First-principles data

Formula	Symmetry	Case	measured	Theory	Remark	Result
silver (Ag)	R-3m	-	Ag (Fm-3m): volume = 17.06 Å³/atom (diffraction)	AM05	-	volume 16.7 Å³ per atom
BiSbTe3	R3m	-	-	PBE+D3(BJ)	-	volume 32.5 Å³ per atom
Na2NbBiO6 (sodium niobium bismuth oxide)	R-3	-	-	PW91	-	mean electron effective mass 0.52 electron masses
In3GaP4 (indium gallium phosphide)	P-43m	+1.2% biaxial strain in the (111) plane	-	GGA-PBE	-	lattice constant a 5.879 Å; density 4.398 g/cm³; mean distance to the nearest neighbour 2.486 Å; shortest distance from In to its first shell of neighbours 2.572 Å; longest distance from In to its first shell of neighbours 2.589 Å; strain normal to the (111) plane -0.617 %
ScGaAl2Sb4 (scandium gallium aluminum antimonide)	P4/mmm	-	-	r²SCAN	-	elastic constant C33 89.98 GPa; elastic constant C44 6.69 GPa; Poisson's ratio (Hill average) 0.365
B2 RuGa	-	-	volume = 13.64 Å³/atom (diffraction)	vdW-DF-cx	-	volume 13.7 Å³ per atom
Zn2SSe	P3m1	-	-	HSE06@PBE	-	computed smallest direct gap 2.626 eV
zirconium titanate (ZrTiO4)	Pmma	-	-	GGA-PBEsol	-	longest distance from Zr to its first shell of neighbours 2.181 Å
GaAl3As4	Amm2	+1.5% uniaxial strain along [100]	-	r2SCAN+D3(BJ)-ATM	-	static dielectric constant 11.0
SnPb4Ge5 (tin lead germanide)	I-4	-	-	PET-OMat-S (machine-learned potential)	-	volume 32.7 Å³ per atom
wurtzite gallium antimonide	-	-0.5% uniaxial strain along [0001]	-	MACE-MPA-0+D3(BJ) (machine-learned potential)	-	volume 28.6 Å³ per atom
Pb2TiTaO6 (lead titanium tantalum oxide)	P4/mmm	-	-	r²SCAN	-	formation energy -2.45 eV per atom
Si2O3H2	R-3	-	-	PBE0@PBE	-	computed band gap 8.91 eV
BaCaZr2O6 (barium calcium zirconium oxide)	I-42m	-	-	HSE06@PBE	-	computed smallest direct gap 5.575 eV
PbRuPAs	P3m1	-	-	LDA	-	formation energy 0.13 eV per atom
nickel digermanide (NiGe2)	Cmce	-1% biaxial strain in the (001) plane	-	SevenNet-0 (machine-learned potential)	-	volume 15.2 Å³ per atom
intermetallic TiWRh2	P4/mmm	+1.6% biaxial strain in the (001) plane, other dimensions held	-	GGA-PBEsol	-	mean distance to the nearest neighbour 2.733 Å; shortest distance from Ti to its first shell of neighbours 2.732 Å; longest distance from Ti to its first shell of neighbours 2.827 Å
intermetallic MnFePtNi5	P4/mmm	-2% biaxial strain in the (100) plane	-	GGA-PBEsol	-	density of states within about 0.2 eV of the Fermi level 0.827 states/eV per atom; spin polarisation near the Fermi level -29.06 %; largest spin moment on one atom 3.229 μB; energy relative to the unstrained cell 8.987 meV/atom; mean in-plane stress, positive in tension -6.441 GPa
InGa3As2Sb2	Cmm2	+2% biaxial strain in the (001) plane, other dimensions held	-	SevenNet-0 (machine-learned potential)	-	lowest optical phonon at the zone centre (negative if imaginary) 61.69 cm⁻¹
potassium arsenide (K3As)	P6_3/mmc	-	-	PBEsol0	-	computed smallest direct gap 1.438 eV
Sn2CSi5	Cmm2	-2% uniaxial strain along [100]	-	GGA-PBEsol	-	computed band gap 0.00 eV
intermetallic Sc5Sn3	P6_3/mcm	-	-	PET-OMat-S (machine-learned potential)	-	formation energy -0.69 eV per atom
intermetallic LuY2Ni2	Pnnm	-	-	GGA-PBE	-	volume 22.0 Å³ per atom
TaSi (tantalum silicide)	Fm-3m	-	-	GGA-PBEsol	without LO-TO splitting	highest zone-center phonon frequency 371 cm⁻¹